First-principles data

Q: What does HSE06@PBE give for CsRbCl₂ in No. 123?
A: The calculated minimum direct band gap is 6.179 eV.

Task: estimate the rSCAN result for an isolated sheet of WSSe in No. 160 (thickness of 2 layers).
Answer: calculated minimum direct band gap 1.337 eV
As measured, WSSe (alloy, P63/mmc) has an optical gap of 1.77 eV (1 layer, micro-photoluminescence peak).

Q: What does PBE0@PBE give for ZrSiC2 in P63mc?
A: The calculated minimum direct band gap is 2.259 eV.

Q: What does DFT-LDA give for Li2ZrF6 in P-31m?
A: The calculated minimum direct band gap is 6.784 eV.

Task: estimate the DFT (PBE) result for MgTe(110) in No. 216 (9.2-Å-thick slab).
Answer: calculated minimum direct band gap 2.568 eV
When bulk MgTe (zincblende, F-43m) is measured, the band gap is 3.4 eV (direct, low temperature).

Task: estimate the HSE06 hybrid DFT result for Te₅Se(100) in No. 5 (17.6-Å-thick slab).
Answer: calculated minimum direct band gap 1.022 eV

Task: estimate the PBE0@PBE result for scheelite HfGeO₄.
Answer: calculated minimum direct band gap 6.736 eV

Task: estimate the LDA (VWN) result for stishovite (SiO₂).
Answer: calculated minimum direct band gap 5.014 eV
In the lab, it shows an optical gap of 8.75 eV (single crystal, 290 K, optical absorption threshold).

Task: estimate the HSE06 hybrid DFT result for Ca₄P₂O(100) in No. 139 (8.9-Å-thick slab).
Answer: calculated minimum direct band gap 1.326 eV

Q: What does LAK give for MgCd₂SeTe₂(010) in No. 8 (9.0-Å-thick slab)?
A: The calculated minimum direct band gap is 2.357 eV.

Task: estimate the HSE06@PBE result for an isolated sheet of In₃GaTeSe₃ in No. 8 (thickness of 2 layers).
Answer: calculated minimum direct band gap 1.636 eV

Q: What does HSE06 hybrid DFT give for an isolated sheet of rhombohedral SbI₃ in No. 148 (thickness of 3 layers)?
A: The calculated minimum direct band gap is 2.629 eV.
Experimentally, bulk SbI3 (R-3) has a band gap of 2.3 eV.

Task: estimate the r2SCAN meta-GGA result for α-CsCl(110) (11.5-Å-thick slab).
Answer: calculated minimum direct band gap 5.256 eV
Experiment gives bulk CsCl (Pm-3m) a band gap of 8.3 eV.

Q: What does GLLB-SC give for an isolated sheet of BiSbSe₃ in No. 160 (thickness of 2 layers)?
A: The calculated minimum direct band gap is 0.815 eV.

Task: estimate the HSE06 hybrid DFT result for alpha-quartz GeO₂(0001) in No. 154 (5.8-Å-thick slab).
Answer: calculated minimum direct band gap 3.499 eV
In the lab, bulk GeO2 (hexagonal, quartz type, P3121) shows a band gap of 6.6 eV.

Task: estimate the DFT-LDA result for an isolated sheet of MnReS₄ in No. 2 (number of layers: 1).
Answer: calculated minimum direct band gap 1.017 eV

Q: What does r2SCAN meta-GGA give for monoclinic Ga₂O₃(100) (6.1-Å-thick slab)?
A: The calculated minimum direct band gap is 2.652 eV.
Experimentally, bulk Ga2O3 (β, C2/m) has a smallest direct gap of 4.9 eV (ARPES).

Task: estimate the PBE0@PBE result for the (100) surface of HfO2 in P42/nmc (5.4 Å film).
Answer: calculated minimum direct band gap 5.024 eV
When bulk HfO2 (phase not stated) is measured, the smallest direct gap is 5.9 eV.

Q: What does PBEsol+D3(BJ) give for an isolated sheet of In₂TeSe in No. 160 (number of layers: 1)?
A: The calculated minimum direct band gap is 1.127 eV.

Task: estimate the DFT (PBEsol) result for the (100) surface of ThSbTe in P4/nmm (8.8 Å film).
Answer: calculated minimum direct band gap 0.354 eV

Q: What does DFT (PBE) give for the (100) surface of Ga4AlP5 in Imm2 (7.8 Å film)?
A: The calculated minimum direct band gap is 1.357 eV.

Q: What does HSEsol give for tetragonal SiS₂(110) in No. 122 (9.7-Å-thick slab)?
A: The calculated minimum direct band gap is 3.443 eV.

Q: What does HSE06@PBE give for zinc-blende MgSe(110) (12.6-Å-thick slab)?
A: The calculated minimum direct band gap is 3.668 eV.
Measurements on bulk MgSe (zinc blende, F-43m) find a band gap of 4.05 eV (300 K).

Q: What does HSE06@PBE give for AgCl(101̄0) in No. 186 (7.3-Å-thick slab)?
A: The calculated minimum direct band gap is 2.812 eV.
Measurements on bulk AgCl (Fm-3m) find a smallest direct gap of 5.1 eV (roughly, at an unstated temperature, from the absorption edge).